Computed values

Calculations on Ta2V4O9 (tantalum vanadium oxide) [C2/c] with r2SCAN+U with independent particles and r2SCAN+U's gap, where absorption reaches 1 per μm (remark: by direct transitions alone, 0.12 eV above the indirect gap) yield a photon energy at which absorption reaches 1 per μm of 1.19 eV.

With DFT (r2SCAN), we obtain for ZnAl5 intermetallic [P6_3/mmc] a width of the hyperbolic range of photon energy of 0.00 eV, a chroma C* of 0.0, a lightness L* of 96, a redness a* of 0.00, a yellowness b* of 0.0 and a least plasma energy over polarisations of 9.02 eV.

Calculations on NiPS [Pbcn] (temperature: 300, mass of: Ni, mass: 106.4) with Boltzmann equation in r2SCAN+rVV10, with Ni's mass set to 106.4 yield a mean lattice thermal conductivity at 300 K by the Boltzmann equation in r2SCAN, with one element's mass changed of 17.30 W/(m K), a lattice thermal conductivity in its best direction at 300 K by the Boltzmann equation in r2SCAN, with one element's mass changed of 27.01 W/(m K), a lattice thermal conductivity in its worst direction at 300 K by the Boltzmann equation in r2SCAN, with one element's mass changed of 1.35 W/(m K), a ratio of the best direction's lattice thermal conductivity to the worst's at 300 K by the Boltzmann equation in r2SCAN, with one element's mass changed of 19.97, a mean lattice thermal conductivity with one isotope of each element at 300 K by the Boltzmann equation in r2SCAN, with one element's mass changed of 17.95 W/(m K) and a mean width of the phonons, as a share of their frequency, at 300 K by the Boltzmann equation in r2SCAN, with one element's mass changed of 0.61 %.

With r2SCAN+rVV10, we obtain for BPH4 [Pmma] a net magnetic moment of 0.00 μB/atom.

Calculations on the (10-14) surface of CdSn2GeSe4 [R3m] with DFT (r2SCAN) yield a surface energy of 0.25 J/m2.

With DFT (r2SCAN), we obtain for Ba5Nb4O15 [P-3m1] a volume of 14.4 Å³/atom. In experiments on it, the volume is 14.28 Å³/atom (298 K, diffraction).

With hybrid DFT (HSE06), we obtain for NaCu3HfSe4 [P-43m] a net magnetic moment of 0.00 μB/atom.

Calculations on NaSiN [R3m] with HSE06+D3 yield a calculated least direct gap of 2.61 eV, a density of 2.99 g/cm³ and an energy above competing phases of 274 meV/atom.